Within RPBE+D3, a 2D form of tetragonal CuO2Sn (P4mm, #99) (3L) (remark: doubtful) is found to have a density of states within about 0.2 eV of the Fermi energy of 0.317 states/eV per atom.

Within PBE, a (100)-oriented tetragonal Al4Sr surface (I4/mmm, #139) (film thickness 8.8 Å) is found to have a vacuum work function of 3.7 eV. Experimentally, Al4Sr (body-centred tetragonal, I4/mmm) has a work function of 3.05 eV (film, (001) face, UPS secondary electron cutoff).

a (001)-oriented MnP-type NiSi surface (Pnma, #62) (film thickness 5.5 Å) was studied in PET-OMat-S (machine-learned potential), where its surface energy per unit area equals 1.8 J/m^2.

Within r2SCAN, a (010)-oriented orthorhombic GeSiW surface (Cmmm, #65) (film thickness 15.9 Å) (remark: doubtful: it includes the strain energy of another functional's geometry) is found to have a surface energy per unit area of 1.9 J/m^2.